At the DFT (PBEsol) level, FeCoAl2 (space group P4/mmm) shows an E_form of -0.5 eV per atom.

According to MS-PBEl, intermetallic Ta2AuAg (space group Pmma) (remark: doubtful: it includes the strain energy of another functional's geometry) has an E_form of 0.1 eV per atom.

When GeSe2 (P21/c) is measured, the band gap is 2.74 eV (at an unstated temperature). At the WC level, GeSe2 (germanium diselenide) (space group Fdd2) shows a calculated smallest valence-to-conduction band gap at the same k-point of 1.659 eV.

When Nb2Se3 (P21/m) is measured, the volume is 20.02 Å³/atom (diffraction). At the MACE-MPA-0 (machine-learned potential) level, the niobium selenide Nb2Se3 (space group P21/m) shows a volume of 21 A^3/atom.